First-principles data

| formula | space group | system | theory | remark | result | observed |
|---|---|---|---|---|---|---|
| Ag1 I2 In1 | I4/mcm | +2% equibiaxial strain in (110) | r2SCAN | - | energy relative to the unstrained cell 2.896 meV/atom; mean in-plane stress, positive in tension 0.678 GPa | - |
| layered LiNiO2 | R-3m | +1.2% biaxial strain in the (0001) plane | PBEsol | - | strain normal to the (0001) plane -0.841 % | - |
| sodium lanthanum sulfide (NaLaS2) | R-3m | - | PBEsol | - | volume 25 Å³ per atom | - |
| Bi1 Li2 Nb1 O6 | R-3 | - | PBE | - | mean electron effective mass 0.75 electron masses | - |
| As1 F8 Ta1 | Cmmm | at 1.5 GPa | PBE+D3(BJ) | doubtful: the result may have an error that comes from the set-up or the analysis | mean electron effective mass 1.27 electron masses | - |
| Fe2 N1 Ni1 O1 | I4mm | -2.4% equibiaxial strain in (100) | PBE | - | net magnetic moment 1.4 μB per atom | - |
| PZT 50/50 (Pb2ZrTiO6) | Amm2 | +2.25% equibiaxial strain in (001) | PBEsol | - | longest distance from Pb to its first shell of neighbours 3.053 Å; strain normal to the (001) plane -2.626 % | - |
| Ga4 S3 Se1 | P3m1 | +1.5% equibiaxial strain in (0001) | PBE | - | mean electron effective mass 0.16 electron masses | - |
| TaVO5 | P21/m | -1.2% biaxial strain in the (001) plane | PBEsol | - | longest distance from V to its first shell of neighbours 2.015 Å; strain normal to the (001) plane 0.981 % | - |
| molybdenum diselenide (MoSe2) | - | atomically thin sheet | PBEsol | - | ionization potential 5.4 eV | - |
| fluorite-type PtGa2 | Fm-3m | - | PBE | - | volume 18 Å³ per atom | volume 17.21 Å³/atom (diffraction) |
| AlCoPtNi | Pmm2 | - | PBEsol | doubtful | net magnetic moment 0.4 μB per atom | - |
| GeBi2Te4 | - | sheet, +2% uniaxial strain along a shortest lattice vector, other dimensions held | HSE06 | - | calculated band gap 1.3 eV | - |
| Cu2O | Pn-3m | +2.4% biaxial strain in the (111) plane, other dimensions held | HSEsol | - | calculated smallest direct gap 1.899 eV | unstrained Cu2O (cuprite, Pn-3m): band gap 2.2 eV |
| NbMoRuCo | Pmmm | -2.4% biaxial strain in the (001) plane | PBEsol | doubtful | energy relative to the unstrained cell 13.69 meV/atom | - |
| C1 N1 Ti2 | R-3m | with the lattice vectors of Hf2CN | revPBE | - | density of states within about 0.2 eV of the Fermi level 0.453 states/eV per atom; mean Fermi velocity 4.590 10⁵ m/s | - |
| rocksalt lead(II) telluride | - | - | PBEsol | - | melting point 1141 K | melting point 917 °C (altaite) |
| LaRu3Si2 | P6/mmm | +1.5% uniaxial strain along [0001] | PBE | - | lattice constant a 5.656 Å; lattice constant c 3.664 Å; density 8.151 g/cm³; mean distance to the nearest neighbour 2.589 Å; shortest distance from Si to its first shell of neighbours 2.454 Å; longest distance from Si to its first shell of neighbours 2.454 Å | unstrained LaRu3Si2 (P6/mmm): a = 5.676, c = 3.558 Å (powder XRD at room temperature) |
| As1 Bi1 Cu4 Li2 O8 | P4mm | - | SevenNet-0 (machine-learned potential) | - | lowest optical phonon at the zone centre (negative if imaginary) 82.85 cm⁻¹ | - |
| Nb1 Te4 W1 | P2_1/m | - | LAK | doubtful: it includes the strain energy of another functional's geometry | formation energy -0.1 eV per atom | - |
| Cu2 Ga2 S1 Se3 | P3m1 | - | PBE+D3(BJ) | - | volume 20 Å³ per atom | - |
| MgZn5O6 | P3m1 | +1.5% uniaxial strain along [1-100] | PBEsol | - | lattice constant a 3.278 Å; lattice constant c 15.52 Å; density 5.198 g/cm³; mean distance to the nearest neighbour 1.976 Å; shortest distance from O to its first shell of neighbours 1.964 Å; longest distance from O to its first shell of neighbours 1.987 Å | - |
| Cd1 Mg1 S1 Se1 | P3m1 | - | PBEsol | - | lowest optical phonon at the zone centre (negative if imaginary) 47.52 cm⁻¹; mean electronic relative permittivity 5.425; long-wavelength refractive index (mean over directions) 2.329 | - |
| CdZn5S6 | P3m1 | at 1.5 GPa | PBEsol | - | volume 20 Å³ per atom | - |